Computed values

1. ilmenite-type magnesium metagermanate (R3̄): hybrid DFT (HSE06) theoretical E_gap 5.9 eV; vs experimental value: MgGeO3 (Pbca): optical gap = 5.68 eV (polycrystal, 295 K, diffuse reflectance)